First-principles data

Task: estimate the GGA-PBEsol result for Fe$_{2}$Al$_{3}$ (I4/mmm).
Answer: shear modulus 102 GPa and Young's modulus 254 GPa

Q: What does DD-r2SCANH with spin-orbit coupling give for Sc$_{2}$GeO$_{5}$ (C2/c)?
A: The calculated band gap is 7.32 eV.

Task: estimate the r²SCAN result for the Pd$_{3}$S$_{8}$ (3$\bar{1}$$\bar{2}$1) surface (R$\bar{3}$).
Answer: surface energy 0.44 J/m2

Task: estimate the r²SCAN result for the (10-11) surface of BaCa7Ta12O38 (R3).
Answer: surface energy 0.93 J/m2

Q: What does r²SCAN give for the Ti$_{2}$WPd (110) surface (Fm$\bar{3}$m) (slab: large)?
A: The adsorption energy of F by r2SCAN is -2.134 eV.

Q: What does r²SCAN give for the LiIrO$_{3}$ (010) surface (Cmcm)?
A: The surface energy is 0.57 J/m2.

Q: What does DFT-LDA give for Ti4AlC3 (P63/mmc)?
A: The density is 4.58 g/cm³, the energy above competing phases is 1 meV/atom and the states at Fermi level is 0.24 per eV per atom.

Q: What does HSEsol give for In$_{2}$TeSe$_{2}$ (I4$_{1}$md)?
A: The formation energy is -0.56 eV/atom.

Task: estimate the r2SCAN+D4 result for Li$_{4}$OI$_{2}$ (I4/mmm).
Answer: formation energy -1.62 eV/atom

Task: estimate the PBE0 result for 3R beta-CuSCN (R3m).
Answer: band gap by PBE0 4.15 eV
Experiment gives CuSCN (R3m) a band gap of 3.6 eV (beta, hexagonal (rhombohedral), powder, UV-visible absorption).

Q: What does r²SCAN give for La$_{2}$AgZn$_{5}$ (Cmcm)?
A: The volume is 20.9 Å³/atom.

Q: What does vdW-DF3-opt2 give for Nb$_{2}$Te (P4/nmm)?
A: The density is 8.12 g/cm³, the energy above competing phases is 8 meV/atom and the states at Fermi level is 0.83 per eV per atom.